DFT results

[PW91] InGa7N8 (space group P3m1, #156): calculated minimum direct band gap = 1.067 eV
[r²SCAN] In3Se2S (space group Cm, #8): calculated band-gap energy = 0.9 eV
[Stillinger-Weber (force field)] HgZn3Te4 (space group Amm2), -3% uniaxial strain along [010], other dimensions held: ΔE vs. the undeformed cell = 7.146 meV atom⁻¹, uniaxial tensile stress (negative in compression) = -2.653 GPa
[PBE+D3(BJ)] WSTe (space group R3m, #160), +2.25% shear strain between [0001] and [1-100]: minimum optical phonon frequency ω_min at the Γ point (imaginary modes negative) = 152.1 cm⁻¹
[GGA-PBEsol] pyrite-type magnesium ditelluride (space group Pa-3, #205) (remark: without LO-TO splitting): ω_max(Γ) = 227 cm⁻¹
[B3LYP] tetragonal strontium titanate (space group I4/mcm, #140): calculated band-gap energy = 3.6 eV [measured: band gap 3.26 eV (perovskite, single crystal, 3 K, optical absorption)]
[PBE0] cubic cesium lead bromide (space group Pm-3m, #221), -1.6% uniaxial strain along [111]: calculated minimum direct band gap = 2.931 eV
[GGA-PBEsol] t-lanthanum niobate (remark: doubtful): m_h* (harmonic average over directions) = 2.152 m0
[r²SCAN] Sr2V3O9 (space group Cc): calculated band gap on the k-point mesh, which may exceed the true gap (0 if below 0.1 eV) = 0.69 eV
[GGA-PBE] SnSiGe2 (space group R3m, #160) (remark: doubtful): density of states N(E) averaged over approximately E_F ± 0.2 eV = 0.045 states/eV per atom
[GGA-PBE] Ga2PSb (space group P-4m2, #115), -1.2% biaxial strain in the (001) plane: perpendicular strain ε_⊥ along the (001) normal = 0.962 %
[HSE06@PBE] WMo3S8 (space group Pmm2, #25), +2% biaxial strain in the (010) plane, other dimensions held: calculated minimum direct band gap = 1.974 eV
[PET-OMat-S (machine-learned potential)] BaCaZr2O6 (space group Imm2, #44), -1.5% uniaxial strain along [100]: ΔE vs. the undeformed cell = 2.113 meV atom⁻¹, uniaxial tensile stress (negative in compression) = -3.149 GPa
[MACE-MPA-0 (machine-learned potential)] NbOsO4 (space group Cmmm), +2% uniaxial strain along [100] (remark: doubtful: it relaxed to a cell whose proportions differ from the given one's by over 8%): volume = 12 Å^3/atom
[GGA-PBEsol] Zn2As2O7 (space group C2/m): calculated band-gap energy = 1.7 eV
[r²SCAN+D3(BJ)] WMoS3Se (space group Cm, #8), +0.75% biaxial strain in the (100) plane: m_e* = 0.57 m0